{"formula": "AcTe", "sg": "Pm-3m", "xc": "LDA", "volume [Å³/atom]": 31}
{"formula": "Ba1 Cd1 O3 Zn1", "sg": "C2/m, #12", "xc": "r2SCAN", "volume [Å³/atom]": 15}
{"formula": "orthorhombic MnFeP", "sg": "Pnma, #62", "xc": "r2SCAN", "volume [Å³/atom]": 12}
{"formula": "Br1 Cu1 Hg1 S1", "sg": "Pbam, #55", "xc": "r2SCAN", "volume [Å³/atom]": 24, "lab value": "volume 23.72 Å³/atom (diffraction)"}
{"formula": "RbAs4O6Br", "sg": "P6/mmm", "xc": "vdW-DF3-opt2", "volume [Å³/atom]": 18}
{"formula": "Ba2 F12 Pb3 Tl2", "sg": "C2/m, #12", "xc": "r2SCAN", "volume [Å³/atom]": 20}
{"formula": "As1 S2 Ta1", "sg": "R-3m, #166", "xc": "r2SCAN+rVV10", "volume [Å³/atom]": 21}
{"formula": "Al8 Cu4 Th1", "sg": "I4/mmm, #139", "xc": "r2SCAN", "volume [Å³/atom]": 15}
{"formula": "As4 Cl1 Na1 O6", "sg": "P6/mmm, #191", "xc": "vdW-DF3-opt2", "volume [Å³/atom]": 17}
{"formula": "weberite (Na2MgAlF7)", "xc": "r2SCAN", "volume [Å³/atom]": 12, "lab value": "volume 11.67 Å³/atom (133 K, diffraction)"}
{"formula": "LS2", "sg": "Ccc2, #37", "xc": "r2SCAN", "volume [Å³/atom]": 11, "lab value": "volume 11.23 Å³/atom (293 K, diffraction)"}
{"formula": "TlPb2BrCl6", "sg": "P21/m", "xc": "r2SCAN+rVV10", "volume [Å³/atom]": 29}
{"formula": "MgGeTe2", "sg": "P-3m1", "xc": "r2SCAN+rVV10", "volume [Å³/atom]": 27}
{"formula": "Ca3 Cd1 S4", "sg": "C2/m, #12", "xc": "r2SCAN+rVV10", "volume [Å³/atom]": 22}
{"formula": "iron monoantimonide", "sg": "Cmcm, #63", "xc": "r2SCAN", "volume [Å³/atom]": 18}
{"formula": "Pr2Ni3As2P2", "sg": "P-4m2", "xc": "r2SCAN", "volume [Å³/atom]": 17}